crystal, space group, system, measured, functional, remark, result
Pr2TeSe2, "I-42d, #122", -, -, r2SCAN+rVV10, -, ΔEf -2.01 eV/atom
CsFeSiO4, "Pna21, #33", -, -, r2SCAN+U, -, bulk modulus B 44 GPa
ordered MnTe0.0625Se0.9375, "I-43m, #217", -, -, DFT-HSE06, -, calculated Eg 2.97 eV
V7Ge4, "P63/mmc, #194", -, -, DFT-r2SCAN, -, magnetic moment 0.00 μ_B/atom
Ba2ZrTiS6, Pc, -, -, DFT-r2SCAN, -, mean atomic volume 23.8 Å^3/atom
GeSb2O7, C2/c, -, -, DFT-r2SCAN, -, volumetric mass density 6.58 g/cm3; energy relative to the most stable decomposition products 30 meV atom⁻¹; cohesive energy (E_coh) 4.39 eV/atom
CsC6O3NH4, "P21/c, #14", (001) facet, -, DFT-r2SCAN, -, ionization potential (IP) 5.38 eV
Fe11B3, "Fm-3m, #225", -, -, DFT-r2SCAN, -, mean atomic volume 10.7 Å^3/atom
SnCl4, "P21/c, #14", (001) facet, -, r2SCAN+rVV10, -, E_surf 0.11 J/m2
Ti7N8, "R3m, #160", -, -, DFT-r2SCAN, -, ΔEf -1.82 eV/atom
Bi7Te5, "P-3m1, #164", -, -, r2SCAN+D4, -, calculated Eg 0.00 eV
InSiSe3, "P-31m, #162", -, -, r2SCAN+rVV10, -, magnetic moment 0.00 μ_B/atom
Tb2MnSe4, "Pnma, #62", -, -, DFT-r2SCAN, 4f moments left out, magnetic moment 0.00 μ_B/atom
Ir3Pt2Sn4Bi2, P-3m1, -, -, DFT-r2SCAN, -, mean atomic volume 21.7 Å^3/atom
CoNi3Sb4, Pmma, -, -, DFT-r2SCAN, -, largest atom-resolved magnetic moment 0.71 μB; saturation magnetisation μ_0M_s 0.00 T; Fermi-level spin polarization magnitude 0.00 %; E(lowest non-FM order) − E(FM) -6 meV per magnetic atom
Cu2SiO3, "P63/mmc, #194", -, -, DFT-HSE06, -, magnetic moment 0.00 μ_B/atom
InMo3O6, "P-62m, #189", (0001) facet, -, DFT-r2SCAN, -, vacuum work function 2.91 eV
Cs2AgNbS4, "Fddd, #70", -, volume = 32.21 Å³/atom (diffraction), r2SCAN+rVV10, -, mean atomic volume 31.7 Å^3/atom
CsCuMoS4, "I-4, #82", (110) facet, -, DFT-r2SCAN, -, E_surf 0.18 J/m2
ordered Hf0.5Zr1.5Fe3Al, "P3m1, #156", -, -, DFT-r2SCAN, -, largest atom-resolved magnetic moment 2.31 μB; saturation magnetisation μ_0M_s 0.00 T; Fermi-level spin polarization magnitude 0.00 %; E(lowest non-FM order) − E(FM) -13 meV per magnetic atom
La4Cu2Te3, "C2/m, #12", (112) facet, -, DFT-r2SCAN, -, E_surf 0.62 J/m2
Hf5Si3, Pnma, -, -, DFT-r2SCAN, -, magnetic moment 0.00 μ_B/atom
ScTa5C6, "C2/m, #12", -, -, DFT-r2SCAN, -, G-modulus 229 GPa; elastic modulus 551 GPa
pyrite-type GeN2, -, -, -, DFT-r2SCAN, -, calculated lowest direct bandgap 3.43 eV